Computed values

At the r2SCAN level, a sheet of SnS2 (+3% biaxial strain in its plane) shows a strain energy per atom of 19.71 meV atom⁻¹ and an average in-plane stress (tensile positive) of 2.578 N/m. According to WC, In5Br4I (C2/m) has a theoretical minimum vertical band gap of 0.940 eV. At the PBEsol level, AmP (R-3m) (remark: not the ground state; doubtful) shows a density of electronic states g(E) within roughly 0.4 eV on either side of the Fermi level of 2.011 states/eV per atom. At the PBEsol+SOC level, SrVS3 (Pm-3m) (in the unit cell of SrSiS3) shows a magnetic moment of 0.03 Bohr magnetons per atom. At the r2SCAN level, CoPt2Ni5 (Cmmm) (remark: doubtful: it includes the strain energy of another functional's geometry) shows a formation energy of -0.08 eV per atom. At the r2SCAN level, Ba2GeO2S2 (P2_1/m) (remark: doubtful) shows a harmonic average of the effective mass of holes over crystal directions of 1.097 m0. At the HSE06 level, YRu (R-3m) shows a bulk elastic modulus of 104 GPa. According to HISS, Fe2RuB3 (R32) has a theoretical band gap of 0.00 eV. According to r2SCAN, Fe5Zn2Si (Cmmm) (remark: not the ground state) has a magnetic moment of 1.23 Bohr magnetons per atom. At the r2SCAN level, Ni4Cu5Al3 (P3m1) shows a formation energy of -0.28 eV per atom. According to PBEsol, BaHfAs2O8 (P-3m1) has a softest optical mode frequency at q = 0 (negative if unstable) of -55.94 cm^-1, an absorption edge at α = 10 μm⁻¹ of 4.894 eV, a reflectivity R(λ = 589 nm) of 9.887 %, a refractive index at 589 nm of 1.917, an Im(ñ) at 589 nm of 0.000 and a refractive index at 193 nm of 2.166. According to MS2, CCl4 (Cmc21) has a theoretical band gap of 5.33 eV. At the r2SCAN level, PdPtSi2 (P4mm) (+0.5% uniaxial strain along [100]) shows a theoretical band gap of 0.00 eV. According to PBEsol, mercuric telluride (HgTe) (P6_3/mmc) has a mean atomic volume of 33.6 A^3/atom. When HgTe (F-43m) is measured, the volume is 34.01 Å³/atom (diffraction). According to PBEsol, PtNi4 (I4/m) has a magnetic moment of 0.57 Bohr magnetons per atom. According to r²SCAN+D3(BJ), CO2 (P42/mnm) (at 1.5 GPa) has a theoretical band gap of 7.31 eV.